Calculations on I7 W3 in P21/c with r2SCAN yield a bulk elastic modulus of 4 GPa.
Calculations on Hg1 Se4 Zn3 in P-43m with LDA yield a bulk elastic modulus of 68 GPa.
With r2SCAN+U, we obtain for Mg1 Mn2 O8 P2 in P21/c a bulk elastic modulus of 89 GPa.
Calculations on In4 Se4 Sn1 in Pa-3 with r2SCAN+rVV10 yield a bulk elastic modulus of 30 GPa.
Calculations on CaIrIn2 in Cmcm with r2SCAN yield a bulk elastic modulus of 76 GPa.
With r2SCAN, we obtain for Pd1 Se3 Si1 in C2/m a bulk elastic modulus of 15 GPa.
Calculations on Ac2 Hg1 S4 in I-42d with r2SCAN yield a bulk elastic modulus of 43 GPa.
With r2SCAN+rVV10, we obtain for C6O2F4 in P21/c a bulk elastic modulus of 15 GPa.
With r2SCAN, we obtain for B2 Co2 Ta1 in I4/mmm a bulk elastic modulus of 316 GPa.
Calculations on C11b molybdenum digermanide with r2SCAN yield a bulk elastic modulus of 177 GPa.
Calculations on Ac1 Rh3 Sn2 in P6/mmm with r2SCAN yield a bulk elastic modulus of 133 GPa.
Calculations on Mn1 Pd2 in I4/mmm with r2SCAN yield a bulk elastic modulus of 153 GPa.
Calculations on Gd1 Hg5 in Cmmm with r2SCAN yield a bulk elastic modulus of 53 GPa.
Experimentally, Ga2Se3 (Cc) has a bulk modulus of 51 GPa (powder, high-pressure X-ray diffraction). Calculations on gallium(III) selenide in R-3m with r2SCAN+rVV10 yield a bulk elastic modulus of 41 GPa.
With r2SCAN, we obtain for Al1 Ga2 In1 O6 in Pna21 a bulk elastic modulus of 119 GPa.
With r2SCAN, we obtain for Cu15 Ni2 Y2 in C2/m a bulk elastic modulus of 138 GPa.
Calculations on Au1 Rb3 Sn4 in Pmmn with r2SCAN+rVV10 yield a bulk elastic modulus of 18 GPa.
Calculations on Ba1 Bi2 O6 in P-31m with PBEsol yield a bulk elastic modulus of 75 GPa.
With r2SCAN, we obtain for Sc3CP in Cmcm a bulk elastic modulus of 114 GPa.
With r2SCAN+rVV10, we obtain for Bi1 K3 Se3 in P213 a bulk elastic modulus of 17 GPa.
Measurements on Lu2SiO5 (C2/c) find a bulk modulus of 113 GPa (polycrystal, 295 K, impulse excitation). Calculations on LSO (LSO) with r2SCAN+rVV10 yield a bulk elastic modulus of 102 GPa.
With r2SCAN+rVV10, we obtain for Mg4Hg11NiS16 in Fmm2 a bulk elastic modulus of 61 GPa.
With r2SCAN, we obtain for Al1 O1 Zr3 in Cmcm a bulk elastic modulus of 147 GPa.
With r2SCAN, we obtain for In7OsV8O32 in C2/m a bulk elastic modulus of 91 GPa.